Within HSE03, Sr2HfZrO6 (P4/mmm) (on the lattice of Ba2HfZrO6) is found to have a calculated smallest direct gap of 5.062 eV.
rutile GeO2 (P42/mnm, tetragonal) was studied in rVV10 (remark: doubtful: it includes the strain energy of another functional's geometry), where its energy relative to the C2221 structure equals -158.2 meV/atom.
Within PBE, Co3Cu2Ni3 (P4mm, tetragonal) is found to have a volume of 11.2 Å³/atom.
Pd (Fm-3m, cubic) was studied in PBE, where its density of states at the Fermi level equals 2.394 states/eV per atom and its mean Fermi velocity equals 2.704 10⁵ m/s.
Within r2SCAN, Ag2AlCu (P3m1, trigonal) (pressurized to 5 GPa) is found to have a density of states within about 0.2 eV of the Fermi level of 0.183 states/eV per atom.
Within AM05, Ga3SbAs2 (P3m1) is found to have a volume of 25.2 Å³/atom.
Cu2InNi (F-43m, cubic) was studied in PBE, where its volume equals 13.9 Å³/atom.
Within LDA, Mg5S3Se2 (R3m, rhombohedral) is found to have an electron effective mass of 0.21 m_e.
Zn2Cd4SeTe5 (Pmm2) (+1.6% biaxial strain in the (010) plane) was studied in PBE0@PBE, where its calculated smallest direct gap equals 1.937 eV.
Within PBEsol, Ag2CaHfSn4 (P4/mmm, tetragonal) (ε_[110] = -1%, uniaxial) is found to have a lattice constant a of 4.516 Å, a lattice constant c of 8.568 Å, a density of 8.641 g/cm³, a mean distance to the nearest neighbour of 3.076 Å, a shortest distance from Ag to its first shell of neighbours of 3.044 Å and a longest distance from Ag to its first shell of neighbours of 3.212 Å.
AgCo2Ni (I4/mmm, tetragonal) was studied in PBE, where its density equals 9.355 g/cm³, its mean distance to the nearest neighbour equals 2.565 Å, its lattice constant a equals 3.628 Å, its lattice constant c equals 7.673 Å and its mean distance from the Ag site to its 12 nearest neighbours equals 2.615 Å.
An isolated sheet of GaSe (isotropic in-plane strain of +1.2%) was studied in r2SCAN, where its ionization potential equals 5.99 eV.
Within PBEsol, ZrOS (P213) (+2.25% biaxial strain in the (001) plane) is found to have a density of 4.942 g/cm³, a mean distance to the nearest neighbour of 2.246 Å, a shortest distance from O to its first shell of neighbours of 2.079 Å, a longest distance from O to its first shell of neighbours of 2.102 Å and a strain normal to the (001) plane of -2.276 %. Experimentally, unstrained ZrOS (cubic, P213) has a density of 4.87 g/cm³.
Within PET-OMat-S (machine-learned potential), hexagonal InGaO3 (P63/mmc) (at 6 GPa) is found to have a volume of 11.6 Å³/atom. As measured, InGaO3 (P63/mmc) at ambient pressure has a volume of 11.42 Å³/atom (diffraction).
Within GFN1-xTB (tight binding), Al4AsP3 (P-43m, cubic) (biaxial ε∥ = -0.75%, (111) plane) is found to have a volume of 21.2 Å³/atom.
AlPS4 (P-42c) (+1.6% biaxial strain in the (001) plane) was studied in PBE+D3(BJ), where its lowest optical phonon at the zone centre (negative if imaginary) equals 71.32 cm⁻¹, its mean electronic relative permittivity equals 4.690, its long-wavelength refractive index (mean over directions) equals 2.166 and its birefringence (extraordinary less ordinary index) equals -0.028.
BFe (Pnma, orthorhombic) (ε_[010] = -1.2%, uniaxial) was studied in PBEsol, where its density of states within about 0.2 eV of the Fermi level equals 0.773 states/eV per atom, its spin polarisation near the Fermi level equals -76.51 %, its largest spin moment on one atom equals 1.173 μB, its energy relative to the unstrained cell equals 0.873 meV/atom and its uniaxial stress, positive in tension equals -2.994 GPa. Experimentally, unstrained BFe (Pnma) has an ordered moment of 1.1 μB (for Fe, 4 K, magnetisation).
GeInScSe4 (I-4m2, tetragonal) was studied in PBEsol, where its lattice constant a equals 5.473 Å, its lattice constant c equals 10.94 Å, its density equals 5.555 g/cm³, its mean distance to the nearest neighbour equals 2.694 Å, its shortest distance from Sc to its first shell of neighbours equals 2.684 Å and its longest distance from Sc to its first shell of neighbours equals 2.737 Å.
Within PBEsol+D3, Al3InO8Sn2 (Cm, monoclinic) is found to have a calculated smallest direct gap of 1.684 eV.
GeO3Si (Amm2, orthorhombic) was studied in MACE-MPA-0 (machine-learned potential) (remark: without LO-TO splitting), where its highest zone-center phonon equals 870 cm-1.
Within PW91, Ir2O8RuTi (Cmm2, orthorhombic) (ε_[010] = +1.6%, uniaxial) is found to have a density of states within about 0.4 eV of the Fermi level of 0.502 states/eV per atom.
Cd5Al3 (Amm2) (-1% biaxial strain in the (001) plane) was studied in PET-OMat-S (machine-learned potential) (remark: doubtful), where its volume equals 21.2 Å³/atom.
Within PBE, wurtzite MnO (spin-unpolarized) (remark: doubtful: it includes the strain energy of another functional's geometry) is found to have an energy relative to the ferromagnetic start of 459.6 meV per Mn atom.
Within PET-OMAD-S (machine-learned potential), AgO2Y (P63/mmc, hexagonal) (-1.5% equibiaxial strain in (11-20), other strain components zero) is found to have an energy relative to the unstrained cell of 7.155 meV/atom and a mean in-plane stress, positive in tension of -4.870 GPa.
Within PBE, CuZn5O6 (Cm) is found to have a density of 5.491 g/cm³, a mean distance to the nearest neighbour of 1.986 Å, a lattice constant a of 12.02 Å, a lattice constant b of 3.265 Å, a lattice constant c of 7.759 Å and a β of the conventional cell of 105.0 °.
sphalerite-type CdSe was studied in HSE06@PBE, where its calculated band gap equals 1.38 eV. Measurements on it find a band gap of 1.7 eV (zincblende, 300 K).
RhCoAl2 (P4/mmm) (-1.5% uniaxial strain along [100]) was studied in MACE-MPA-0 (machine-learned potential), where its energy relative to the unstrained cell equals 2.577 meV/atom and its uniaxial stress, positive in tension equals -4.328 GPa.
NbO6Sr2Ti (P4/mmm, tetragonal) ([110], [001] shear strain component = +2.25%) was studied in AM05, where its calculated band gap equals 0.00 eV.
NbInBi (Cc) was studied in PET-OMat-S (machine-learned potential) (remark: without LO-TO splitting), where its highest zone-center phonon equals 207 cm-1.
Within r2SCAN, C5Nb3Ta2 (C2/m, monoclinic) (constrained to the Ta2Nb3N5 lattice) is found to have a density of states within about 0.2 eV of the Fermi level of 0.313 states/eV per atom.
Mg6S7Zn (R-3m, rhombohedral) (ε_[0001] = -2%, uniaxial) was studied in PBEsol, where its lattice constant a equals 3.664 Å, its lattice constant c equals 61.22 Å, its density equals 3.049 g/cm³, its mean distance to the nearest neighbour equals 2.564 Å, its shortest distance from Zn to its first shell of neighbours equals 2.528 Å and its longest distance from Zn to its first shell of neighbours equals 2.528 Å.
Within PET-OMAD-S (machine-learned potential), SSeSn4Te2 (C2/m, monoclinic) is found to have a lowest optical phonon at the zone centre (negative if imaginary) of 23.58 cm⁻¹.